Calculated properties

C6N4 (space group P21/c); PET-OMat-S+D3(BJ) (machine-learned potential); cell volume per atom: 16 Å³/atom
Al2 Ba1 O6 Pb1 (space group R-3); N12; cell volume per atom: 15 Å³/atom
Ga1 Mn1 Pt1 Ru1 (space group R3m); SevenNet-l3i5 (machine-learned potential); cell volume per atom: 14 Å³/atom
Sc5Ni (space group C2/m), at 4 GPa; LDA; cell volume per atom: 19 Å³/atom
RbCaSbBr6 (space group P312); PBEsol; cell volume per atom: 38 Å³/atom
hexagonal close-packed ruthenium metal; r2SCAN; cell volume per atom: 14 Å³/atom [expt.: volume 13.55 Å³/atom (diffraction)]
HfSi3O8 (space group C2/m); PET-OMat-S (machine-learned potential); cell volume per atom: 9 Å³/atom
Cr1 Mn5 Mo4 Ni2 (space group C2/m); HSE06; cell volume per atom: 12 Å³/atom